Ba2Pt3Zn14 (R-3m) by r²SCAN → volume 17.5 Å³ per atom
Na2W2O7 (C2/m) by GGA-PBE → volume 17.0 Å³ per atom [experiment: Na2W2O7 (Cmce): volume = 14.36 Å³/atom (diffraction)]